At the r2SCAN meta-GGA level, Ag$_{2}$HgPbS$_{2}$Te$_{2}$ (space group C2) shows an a-axis lattice constant of 13.81 Å, a lattice parameter b of 6.153 Å, a lattice constant c of 6.218 Å, a theoretical density of 6.589 g/cc, a mean distance to the closest neighbouring atom of 2.606 Å and a ∠(a, c) of the conventional cell of 115.9 deg. According to HSE06 hybrid DFT, O$_{3}$PbZr (space group Amm2) (uniaxial strain ε = +0.75% along [001]) has an a-axis lattice constant of 4.122 Å, a lattice parameter b of 5.866 Å, a lattice constant c of 6.059 Å, a theoretical density of 7.854 g/cc, a mean distance to the closest neighbouring atom of 2.090 Å and a shortest bond length from Zr to its first coordination sphere of 2.011 Å. As measured, O3PbZr (Amm2) has a = 4.134, b = 5.89, c = 5.897 Å (diffraction, on the paper's own axes). As measured, unstrained O3PbZr (Pbam) has a density of 8.3 g/cm³. At the DFT (PBEsol) level, GaSb$_{2}$Se (space group C2/m) (initial space group C2/m) shows an a-axis lattice constant of 16.65 Å, a lattice parameter b of 4.002 Å, a lattice constant c of 7.242 Å, a theoretical density of 5.404 g/cc, a mean distance to the closest neighbouring atom of 2.621 Å and a ∠(a, c) of the conventional cell of 92.79 deg. At the r2SCAN meta-GGA level, CsCl-type AgCd shows an a-axis lattice constant of 3.350 Å, a theoretical density of 9.733 g/cc, a mean distance to the closest neighbouring atom of 2.901 Å, a shortest bond length from Cd to its first coordination sphere of 2.901 Å and a distance from Cd to its farthest first-shell neighbor of 2.901 Å. When it is measured, a = 3.332 Å (cP2, 293 K). At the DFT (PBEsol) level, WMoCo (space group Imm2) shows an a-axis lattice constant of 2.658 Å, a lattice parameter b of 3.451 Å, a lattice constant c of 9.066 Å, a theoretical density of 13.52 g/cc and a mean distance to the closest neighbouring atom of 2.579 Å. At the rVV10 level, BiFO (space group R-3m) shows an a-axis lattice constant of 4.024 Å, a lattice constant c of 20.33 Å, a theoretical density of 8.528 g/cc and a mean distance to the closest neighbouring atom of 2.376 Å. In experiments on BiFO (zavaritskite, P4/nmm), the density is 9 g/cm³ (measured specific gravity). According to DFT (PBEsol), B$_{4}$Mn (space group Pnnm) (uniaxial strain ε = +0.75% along [001]) has an a-axis lattice constant of 4.559 Å, a lattice parameter b of 5.331 Å, a lattice constant c of 2.941 Å, a theoretical density of 4.562 g/cc, a mean distance to the closest neighbouring atom of 1.769 Å and a shortest bond length from Mn to its first coordination sphere of 2.002 Å. Experiment gives unstrained B4Mn (C2/m) a density of 4.45 g/cm³ (X-ray density). At the r2SCAN meta-GGA level, V7Ru (space group I4/mmm) shows an a-axis lattice constant of 4.216 Å, a lattice constant c of 11.89 Å, a theoretical density of 7.191 g/cc and a mean distance to the closest neighbouring atom of 2.554 Å. At the HSE06+D3 level, Br$_{2}$Cl$_{4}$HOs (space group C2/m) (biaxial ε$_{∥}$ = -2%, (100) plane) shows an a-axis lattice constant of 6.734 Å, a lattice parameter b of 10.81 Å, a lattice constant c of 6.287 Å, a theoretical density of 3.898 g/cc, a mean distance to the closest neighbouring atom of 2.053 Å and a shortest bond length from Cl to its first coordination sphere of 2.270 Å. According to r2SCAN meta-GGA, In$_{3}$Pt$_{2}$ (space group P-3m1) (uniaxial strain ε = -3% along [0001]) has an a-axis lattice constant of 4.621 Å, a lattice constant c of 5.418 Å, a theoretical density of 12.18 g/cc, a mean distance to the closest neighbouring atom of 2.693 Å, a shortest bond length from Pt to its first coordination sphere of 2.665 Å and a distance from Pt to its farthest first-shell neighbor of 3.175 Å. Experimentally, unstrained In3Pt2 (D5_13, P-3m1) has a = 4.53, c = 5.51 Å. At the HSE06 hybrid DFT level, Al$_{2}$As$_{3}$In$_{2}$P (space group Cmm2) (biaxial ε$_{∥}$ = +1.5%, (001) plane) shows an a-axis lattice constant of 8.349 Å, a lattice parameter b of 8.374 Å, a lattice constant c of 5.749 Å, a theoretical density of 4.456 g/cc, a mean distance to the closest neighbouring atom of 2.483 Å and a shortest bond length from In to its first coordination sphere of 2.572 Å. According to r2SCAN meta-GGA, MgS$_{6}$SeZn$_{6}$ (space group R3m) (biaxial ε$_{∥}$ = -2%, (0001) plane) has an a-axis lattice constant of 3.785 Å, a lattice constant c of 67.20 Å, a theoretical density of 4.111 g/cc, a mean distance to the closest neighbouring atom of 2.332 Å, a shortest bond length from S to its first coordination sphere of 2.313 Å and a distance from S to its farthest first-shell neighbor of 2.448 Å. At the HSE06 hybrid DFT level, chalcostibite CuS$_{2}$Sb (space group Pnma) shows an a-axis lattice constant of 6.058 Å, a lattice parameter b of 3.802 Å, a lattice constant c of 14.56 Å, a theoretical density of 4.940 g/cc, a mean distance to the closest neighbouring atom of 2.350 Å and a shortest bond length from S to its first coordination sphere of 2.317 Å. Experimentally, it has a = 6.018, b = 3.796, c = 14.495 Å (diffraction, on the paper's own axes) and a density of 4.95 g/cm³ (chalcostibite). At the r2SCAN meta-GGA level, Al$_{5}$TaTi$_{4}$ (space group P4/mmm) shows an a-axis lattice constant of 2.812 Å, a lattice constant c of 20.43 Å, a theoretical density of 5.214 g/cc, a mean distance to the closest neighbouring atom of 2.812 Å, a shortest bond length from Ta to its first coordination sphere of 2.812 Å and a distance from Ta to its farthest first-shell neighbor of 2.883 Å. At the r2SCAN meta-GGA level, Cd$_{2}$Mg$_{2}$Se$_{5}$Zn (space group R3m) shows an a-axis lattice constant of 3.909 Å, a lattice constant c of 47.99 Å, a theoretical density of 5.755 g/cc and a mean distance to the closest neighbouring atom of 2.742 Å. At the r2SCAN meta-GGA level, Pb4Sn3Se2Te5 (space group R3m) (-0.75% biaxial strain in the (0001) plane) shows an a-axis lattice constant of 4.463 Å, a lattice constant c of 78.19 Å, a theoretical density of 7.316 g/cc, a mean distance to the closest neighbouring atom of 3.104 Å, a shortest bond length from Sn to its first coordination sphere of 2.971 Å and a distance from Sn to its farthest first-shell neighbor of 3.264 Å.